Calculations on FeNiO2 [Fd-3m] with DFT (PBE) (remark: not the ground state) yield a lattice constant a of 8.484 Å, a density of 6.376 g/cm³ and a mean distance to the nearest neighbour of 2.115 Å. With r2SCAN meta-GGA, we obtain for Al2BN3 [P63mc] (at 8 GPa) a lattice constant a of 2.916 Å, a lattice constant c of 14.17 Å, a density of 3.399 g/cm³, a mean distance to the nearest neighbour of 1.703 Å, a shortest distance from N to its first shell of neighbours of 1.507 Å and a longest distance from N to its first shell of neighbours of 1.871 Å. Calculations on Mg7Li [P-6m2] with DFT (PBEsol) yield a lattice constant a of 6.333 Å, a lattice constant c of 5.053 Å, a density of 1.675 g/cm³, a mean distance to the nearest neighbour of 3.113 Å, a shortest distance from Li to its first shell of neighbours of 3.105 Å and a longest distance from Li to its first shell of neighbours of 3.167 Å. With DFT (PBE), we obtain for MoO12W3 [P4] a lattice constant a of 5.291 Å, a density of 6.130 g/cm³, a mean distance to the nearest neighbour of 1.823 Å, a shortest distance from Mo to its first shell of neighbours of 1.722 Å and a longest distance from Mo to its first shell of neighbours of 1.905 Å. With DFT (PBE), we obtain for FeSb3Tm [Pbcm] a lattice constant a of 12.33 Å, a lattice constant b of 6.071 Å and a lattice constant c of 6.004 Å. Calculations on MoO9W2 [P4/mmm] (at 1.5 GPa) with DFT (PBE) yield a lattice constant a of 3.821 Å, a lattice constant c of 11.46 Å, a density of 6.028 g/cm³, a mean distance to the nearest neighbour of 1.909 Å, a shortest distance from W to its first shell of neighbours of 1.911 Å and a longest distance from W to its first shell of neighbours of 1.915 Å. Calculations on Cd4Al6O12S [I-43m] (-1% uniaxial strain along [111]) with DFT (PBE) yield a lattice constant a of 8.933 Å, a density of 3.894 g/cm³, a mean distance to the nearest neighbour of 1.885 Å, a shortest distance from O to its first shell of neighbours of 1.768 Å, a longest distance from O to its first shell of neighbours of 1.772 Å and a mean transverse strain of 0.323 %. In the lab, unstrained Cd4Al6O12S (I-43m) shows a = 8.82 Å (powder). With rev-vdW-DF2, we obtain for CGePb2 [P3m1] (at 2 GPa) a lattice constant a of 3.572 Å, a lattice constant c of 25.23 Å, a density of 8.915 g/cm³, a mean distance to the nearest neighbour of 2.545 Å, a shortest distance from Ge to its first shell of neighbours of 2.802 Å and a longest distance from Ge to its first shell of neighbours of 3.178 Å. Calculations on ZnGeN2 (zinc germanium nitride) [R3m] with DFT-LDA yield a lattice constant a of 3.157 Å, a lattice constant c of 15.60 Å, a density of 6.142 g/cm³, a mean distance to the nearest neighbour of 1.859 Å, a shortest distance from Ge to its first shell of neighbours of 1.770 Å and a longest distance from Ge to its first shell of neighbours of 1.955 Å. With DFT (PBEsol), we obtain for MoW6 [Fmmm] (+1.5% [010] uniaxial strain) a lattice constant a of 3.139 Å, a lattice constant b of 4.516 Å, a lattice constant c of 31.06 Å, a density of 18.09 g/cm³, a mean distance to the nearest neighbour of 2.715 Å and a shortest distance from W to its first shell of neighbours of 2.708 Å. Calculations on Al2C2Cr3Ti [P3m1] (+1% [11-20] uniaxial strain) with DFT (PBEsol) yield a lattice constant a of 2.870 Å, a lattice constant c of 12.79 Å, a density of 5.101 g/cm³, a mean distance to the nearest neighbour of 2.134 Å, a shortest distance from C to its first shell of neighbours of 1.942 Å and a longest distance from C to its first shell of neighbours of 2.064 Å. With DFT (PBE), we obtain for monoclinic HfO2 [P21/c] (-1.5% biaxial strain in the (100) plane) a lattice constant a of 5.225 Å, a lattice constant b of 5.139 Å, a lattice constant c of 5.263 Å, a density of 10.04 g/cm³, a mean distance to the nearest neighbour of 2.084 Å and a longest distance from Hf to its first shell of neighbours of 2.244 Å. Measurements on HfO2 (P21/c) find a = 5.117, b = 5.175, c = 5.291 Å (on the paper's own axes). Measurements on unstrained HfO2 (monoclinic, baddeleyite type, P21/c) find a density of 10.108 g/cm³ (298 K, X-ray density). Calculations on MoO5Re [Cc] (at 8 GPa) with DFT (PBE) yield a lattice constant a of 12.64 Å, a lattice constant b of 4.744 Å, a lattice constant c of 5.336 Å, a density of 7.685 g/cm³, a mean distance to the nearest neighbour of 1.871 Å and a shortest distance from Re to its first shell of neighbours of 1.834 Å. Calculations on MoN2Ti [R-3m] with DFT (PBEsol) yield a lattice constant a of 2.979 Å, a lattice constant c of 14.93 Å, a density of 7.460 g/cm³ and a mean distance to the nearest neighbour of 2.103 Å. With DFT (PBE), we obtain for Ba2LaNbO6 [C2/m] a lattice constant a of 10.61 Å, a lattice constant b of 6.138 Å, a lattice constant c of 6.205 Å, a density of 6.054 g/cm³, a mean distance to the nearest neighbour of 2.199 Å and a β of the conventional cell of 125.1 °. With DFT (PBE), we obtain for Ta2O5 (tantala) [Pmm2] (-1.6% [010] uniaxial strain) a lattice constant a of 3.864 Å, a lattice constant b of 7.298 Å, a lattice constant c of 6.273 Å, a density of 8.296 g/cm³, a mean distance to the nearest neighbour of 1.946 Å and a shortest distance from O to its first shell of neighbours of 1.933 Å. When unstrained Ta2O5 (orthorhombic) is measured, the density is 8.02 g/cm³ (theoretical density). Calculations on Al2In4P3Sb3 [P3m1] (+0.75% [0001] uniaxial strain) with DFT (PBEsol) yield a lattice constant a of 4.292 Å, a lattice constant c of 21.24 Å, a density of 4.761 g/cm³, a mean distance to the nearest neighbour of 2.570 Å, a shortest distance from P to its first shell of neighbours of 2.368 Å and a longest distance from P to its first shell of neighbours of 2.603 Å. With PBE+D3(BJ), we obtain for BrPSi [Ima2] a lattice constant a of 5.746 Å, a lattice constant b of 4.905 Å, a lattice constant c of 11.21 Å, a density of 2.921 g/cm³, a mean distance to the nearest neighbour of 2.265 Å and a shortest distance from P to its first shell of neighbours of 2.155 Å. Calculations on Cs2F2H2Mg [I4/mmm] (+3% [001] uniaxial strain) with DFT (PBEsol) yield a lattice constant a of 4.194 Å, a lattice constant c of 15.06 Å, a density of 4.139 g/cm³, a mean distance to the nearest neighbour of 2.292 Å, a shortest distance from Mg to its first shell of neighbours of 1.967 Å and a longest distance from Mg to its first shell of neighbours of 2.097 Å. Calculations on AsGaInSb [Pmm2] (+2% [010] uniaxial strain) with DFT (PBE) yield a lattice constant a of 4.359 Å, a lattice constant b of 4.487 Å, a lattice constant c of 6.168 Å, a density of 5.247 g/cm³, a mean distance to the nearest neighbour of 2.636 Å and a shortest distance from Ga to its first shell of neighbours of 2.570 Å. Calculations on DyGe2Ni [Immm] with DFT (PBE) yield a lattice constant a of 4.176 Å, a lattice constant b of 8.520 Å and a lattice constant c of 15.95 Å. In the lab, it shows a = 4.178, b = 8.864, c = 15.745 Å (293 K, diffraction, on the paper's own axes). Calculations on Se (selenium) [P3121] ((0001)-plane biaxial strain: -3%) with PBE+D3(BJ) yield a lattice constant a of 3.944 Å, a lattice constant c of 5.220 Å, a density of 5.595 g/cm³, a mean distance to the nearest neighbour of 2.457 Å, a shortest distance from Se to its first shell of neighbours of 2.457 Å and a longest distance from Se to its first shell of neighbours of 2.457 Å. Experiment gives unstrained Se (hexagonal, P3121) a density of 4.8 g/cm³ (300 K). Experiment gives unstrained Se (γ, hexagonal, P3121) a = 4.36 Å. With DFT (PBEsol), we obtain for AuAgIn [F-43m] a lattice constant a of 6.372 Å, a density of 10.77 g/cm³ and a mean distance to the nearest neighbour of 2.759 Å. Calculations on KCl (potassium chloride) with DFT (PBE) yield a lattice constant a of 6.359 Å, a density of 1.926 g/cm³ and a mean distance to the nearest neighbour of 3.179 Å. Experiment gives it a = 6.291 Å (rock salt) and a density of 1.984 g/cm³ (cubic, specific gravity).